DFT results

r2SCAN+rVV10 run on HgTl2Te4 (I-42d), spin polarization neglected finished: formation energy from the elements = -0.1 eV/atom
DFT-r2SCAN run on WNa2F6 (I4/mmm) (remark: the magnetic order is undecided) finished: maximum local moment m_max = 0.87 μB, net magnetization = 0.00 T, min(E_non-FM) − EFM = -0.6 meV per magnetic atom
r2SCAN+rVV10 run on Sr3S2I2 (R-3m) finished: V/N = 34 Å³/atom
DFT-r2SCAN run on AgCoCrS3 (P3m1) finished: magnetic moment per atom = 0.0 μB/atom
DFT-r2SCAN run on SnCo2Mg (Fm-3m) finished: V/N = 14 Å³/atom
DFT-r2SCAN run on YMgCu (P-62m) finished: volumetric mass density = 4.59 g/cm^3, formation energy ΔEcp relative to the most competing phases = 0 meV per atom, E_coh per atom = 3.45 eV/atom, DOS at the Fermi level = 0.77 per eV per atom
r2SCANh run on K2Hg(NO3)4 (I-42m) finished: formation energy from the elements = -0.6 eV/atom
DFT-r2SCAN run on CsReF6 (P-1) finished: calculated band gap = 0.5 eV
DFT-r2SCAN run on Mn3Fe5Co8 (Pm-3m) finished: volumetric mass density = 8.27 g/cm^3, formation energy ΔEcp relative to the most competing phases = -2 meV per atom, E_coh per atom = 4.65 eV/atom, DOS at the Fermi level = 0.18 per eV per atom
r2SCAN+U run on AlFeLi2O4 (C222_1) finished: maximum local moment m_max = 3.80 μB, net magnetization = 0.00 T, min(E_non-FM) − EFM = -5 meV per magnetic atom
DFT-r2SCAN run on covellite cupric sulfide finished: V/N = 17 Å³/atom [measured: volume 16.97 Å³/atom (diffraction)]
r2SCAN+U run on MnHg2TeO6 (R-3) finished: maximum local moment m_max = 4.24 μB, net magnetization = 0.00 T, abs(P(EF)) = 0.0 %, min(E_non-FM) − EFM = -17 meV per magnetic atom
r2SCANh run on BeLiB3N4 (C2) finished: calculated minimum direct band gap = 5.26 eV, volumetric mass density = 1.98 g/cm^3
DFT-r2SCAN run on Co3Li2S4 (C2/c) finished: maximum local moment m_max = 2.22 μB, net magnetization = 0.00 T, min(E_non-FM) − EFM = -133 meV per magnetic atom
r2SCAN+rVV10 run on PtCs2Cl2F4 (I4/mmm) finished: V/N = 22 Å³/atom
DFT-r2SCAN run on K2GeTeO6 (R3) finished: formation energy from the elements = -1.7 eV/atom
DFT-r2SCAN run on NaMnF4 (P2/c) (remark: the magnetic order is undecided) finished: min(E_non-FM) − EFM = 0.0 meV per magnetic atom
DFT-r2SCAN run on Cs2Sb2O5 (P4/nmm) finished: formation energy from the elements = -1.5 eV/atom
DFT-r2SCAN run on CuRbC2 (P4_2/mmc) finished: electronic contribution to the dielectric constant from r2SCAN = 3.61
DFT-r2SCAN run on La4O4(O2)F2 (Cmm2) finished: magnetic moment per atom = 0.0 μB/atom
optB86b-vdW run on Cu2BaSe2 (I4/mmm) finished: V/N = 21 Å³/atom [measured: volume 21.52 Å³/atom (diffraction)]
DFT-PBE run on PtRb2C2 (P-3m1) finished: calculated band gap = 1.1 eV
DFT (LDA) run on Ga2Ni2La (I4/mmm) finished: V/N = 17 Å³/atom
DFT-r2SCAN run on cobalt monoboride (I4_1/amd) finished: shear modulus = 162 GPa, elastic modulus = 414 GPa